DFT results

Compound & Symmetry & System & Functional & Result & experimental value \\
\hline
La$_2$PbTiO$_6$ & R$\bar{3}$, #148 & - & MACE-MPA-0 (machine-learned potential) & elastic tensor component C$_{44}$ 30.24 GPa; Poisson's ratio (Hill) 0.322; longitudinal sound velocity v$_l$ (polycrystalline) 4.678 km/s; transverse wave speed c$_T$ in a polycrystalline solid 2.399 km/s; Debye temperature Θ$_D$ from the average sound velocity 321.9 K & - \\
Cu2Sb-type MnAlGe & P4/nmm & +2% uniaxial strain along [001] & WC & DOS within ~0.2 eV of E$_F$ 0.408 states/eV per atom; DOS spin polarization near E$_F$ 8.42 %; maximum spin magnetic moment on a single atom 2.151 Bohr magnetons & unstrained MnAlGe (P4/nmm): ordered moment = 1.4 μB (powder, for Mn, neutron diffraction) \\
Mg$_4$IrAuIn$_2$ & P$\bar{6}$m2, #187 & - & HSE12s & DOS within ~0.2 eV of E$_F$ 0.306 states/eV per atom & - \\
ZrNbAl$_4$ & F$\bar{4}$3m, #216 & - & DFT-LDA & DOS within ~0.4 eV of E$_F$ 0.412 states/eV per atom & - \\
CsPdO6I & P312 & - & DFT (PBEsol) & average volume per atom 17.4 Å³ per atom & - \\
LiFe2IO6 & R3 & on the lattice of LiNi2IO6 & DFT (PBEsol) & frequency of the lowest Γ-point optical mode (negative values denote imaginary frequencies) 132.1 1/cm & - \\
VAg & Pmma, #51 & - & HSE06 hybrid DFT & DOS within ~0.2 eV of E$_F$ 0.648 states/eV per atom; Fermi velocity averaged over the Fermi surface 3.507 10⁵ m/s & - \\
InAl$_2$B$_2$N$_5$ & Imm2, #44 & -3% uniaxial strain along [001] & DFT (PBEsol) & strain energy per atom 8.499 meV/atom; uniaxial stress (+ tensile, − compressive) -9.556 GPa & - \\
NbAlW$_{10}$ & P$\bar{1}$, #2 & - & PET-MAD-S 1.6 (machine-learned potential) & bulk modulus 219 GPa & - \\
Eu$_4$AgAs & Cmmm, #65 & - & HSE06+D3(BJ) & bulk modulus 28 GPa & - \\
Li$_3$Ga & Fm$\bar{3}$m, #225 & -1.2% biaxial strain in the (110) plane & DFT (PBEsol) & frequency of the lowest Γ-point optical mode (negative values denote imaginary frequencies) 208.6 1/cm & - \\
Sn2SeTe & R-3m & - & r2SCAN meta-GGA & ΔH$_f$ -0.33 eV per atom & - \\